[PET-OMat-S (machine-learned potential)] W7Mo (P-4m2), -3% uniaxial strain along [110]: energy relative to the unstrained cell = 13.53 meV/atom, uniaxial stress, positive in tension = -8.847 GPa
[r²SCAN] rock-salt SnTe: bulk modulus = 44 GPa; vs lab value: bulk modulus = 43.3 GPa (cubic, single crystal, 250 K, from single-crystal elastic constants)
[GGA-PBEsol] α-Si₃N₄ (P31c), (0001) in-plane biaxial strain of +1%: calculated smallest direct gap = 4.379 eV; vs lab value: unstrained Si3N4 (P31c): optical gap = 5.6 eV (powder, diffuse reflectance edge)
[DFT-LDA] ordered W₀.₂₅Mo₀.₇₅S₂ (Imm2) (remark: doubtful): mean electron mass = 0.62 m_e
[GFN1-xTB (tight binding)] Al6P5As (P-4m2): elastic constant C44 = 47.07 GPa
[r²SCAN] ordered CuI₀.₂₅Cl₀.₇₅ (P4̄3m), (111) in-plane biaxial strain of -3%: calculated band gap = 1.06 eV
[PET-OMat-S+D3(BJ) (machine-learned potential)] RbCaBr₂I (Pmma), ε_[001] = +2.4%, uniaxial: energy relative to the unstrained cell = 1.601 meV/atom, uniaxial stress, positive in tension = 0.549 GPa
[HSE06@PBE] LiSbO2 (P4mm) (remark: doubtful: the step to a band edge, which was taken from another method's bands, may not hold here): calculated band gap = 1.97 eV
[GGA-PBEsol] ordered AlP₀.₂₅Sb₀.₅As₀.₂₅ (Pm): longitudinal speed of sound in a polycrystal = 5.414 km/s, transverse speed of sound in a polycrystal = 3.029 km/s, elastic Debye temperature = 342.4 K
[SevenNet-0 (machine-learned potential)] CuZn₃Sn₂ (Pmm2) (remark: doubtful: it relaxed to a cell whose proportions differ from the given one's by over 8%): lowest optical phonon at the zone centre (negative if imaginary) = 18.32 cm⁻¹
[GGA-PBEsol] Mo₄AlCP₂ (P3̄m1): density of states within about 0.2 eV of the Fermi level = 0.792 states/eV per atom
[r²SCAN] ordered Si₀.₅Ge₀.₅ (P3̄m1), (112̄0) in-plane biaxial strain of +2.4%: calculated band gap = 0.18 eV; vs lab value: Si0.5Ge0.5 (alloy, amorphous): optical gap = 1.43 eV (film, hydrogenated a-Si,Ge:H, about 50 at.% Ge, magnetron sputtered, Tauc plot)